Li8Sm7Ge10 (Cmmm): theory against experiment

### Volume
| source | value | notes |
|---|---|---|
| r²SCAN | 19.76 Å³/atom | calculated |
| expt. | 19.68 Å³/atom | 200 K, diffraction |